TiPt2S3Se3 in Cm, -2.25% biaxial strain in the (001) plane by r2SCAN+D3(BJ) → volume per atom 20.1 Å3/atom
Rh3Pd3Zn3InGa2 in Cmm2, at 4 GPa by r2SCAN meta-GGA (remark: without LO-TO splitting) → highest optical phonon frequency at Γ 245 1/cm
TiSn₃SSe₇ in P3m1 by r2SCAN+D3(BJ) → calculated electronic band gap 0.33 eV
LaCuO3 in Ama2 by HSE06 hybrid DFT → lowest optical phonon frequency at Γ (imaginary shown as negative) 110.9 1/cm
Mg₆S₅Se in C2/m by HSE06 hybrid DFT → calculated smallest valence-to-conduction band gap at the same k-point 3.622 eV
Mg₂CdZn₂Se₅ in R3m by r2SCAN meta-GGA → electron effective mass 0.15 m0
CuPN2 in I-42d by DFT (PBEsol) (remark: doubtful: two programs disagree under PBEsol) → E_form -0.27 eV/atom
EuMg₆In₂ in P4/mmm by PBEsol+U → net spin moment 0.79 μB per atom
V2CSe2 in R-3m by r2SCAN+D3(BJ) → density of states within about 0.2 eV of the Fermi energy 0.273 states/eV per atom
BeZn₃Se₃Te in R3m by r2SCAN+D3(BJ)-ATM → mean electronic dielectric constant ε∞ 6.590, zero-frequency electronic refractive index (directional average) 2.567
Bi₄SeS₃Te₂ in Pm by HSE06+D3(BJ) → calculated electronic band gap 1.45 eV
SnPbGe2Te6 in P312 by DFT-LDA → volume per atom 30.4 Å3/atom
BiIn₂SbTe₆ in Cm, shear strain of +4.5% between the [100] and [010] directions by rVV10 (remark: without LO-TO splitting) → highest optical phonon frequency at Γ 148 1/cm
K₄SiGeP₄ in I222, -2% axial strain in the [001] direction by HSE06 hybrid DFT → calculated electronic band gap 1.85 eV
CaZn3SeTeS2 in Pmm2 by DFT-LDA → E_form -0.94 eV/atom
CaNiZnSi2 in I-4m2 by DFT-LDA → E_form -0.55 eV/atom
RuCuAl₂ in R3m, fixed AgCuAl₂ cell by DFT (PBEsol) → calculated electronic band gap 0.00 eV
LiNbO3-type MgTiO₃ in R3c by MACE-MPA-0 (machine-learned potential) → K0 155 GPa; vs measured: MgTiO3 (R-3): bulk modulus 161 GPa (single crystal, high-pressure single-crystal X-ray diffraction)
SrPd₂In in P6₃/mmc by HSEsol → density of states within about 0.2 eV of the Fermi energy 0.367 states/eV per atom
TaAgCu₂ in Fm3̄m by DFT (PBEsol) → ν_VRH 0.347
AgHgPS₄ in Pc by DFT (PBEsol) → electron effective mass 0.24 m0
B3 BeSe by r2SCAN meta-GGA → lattice parameter a 5.168 Å, crystal density 4.235 g/cm³, mean nearest-neighbour (NN) spacing 2.238 Å, average bond length from Se to its 4 closest atoms 2.238 Å; vs measured: a = 5.13 Å (sphalerite), density 4.32 g/cm³ (zincblende, calculated (X-ray) density)
InGaAlP3 in P3m1 by vdW-DF-cx → E_form -0.37 eV/atom
C40 CrSi2 in P6222, -1% biaxial strain in the (0001) plane by DD-r2SCANH → calculated smallest valence-to-conduction band gap at the same k-point 1.104 eV; vs measured: unstrained CrSi2 (P6222): smallest direct gap 0.67 eV (optical absorption)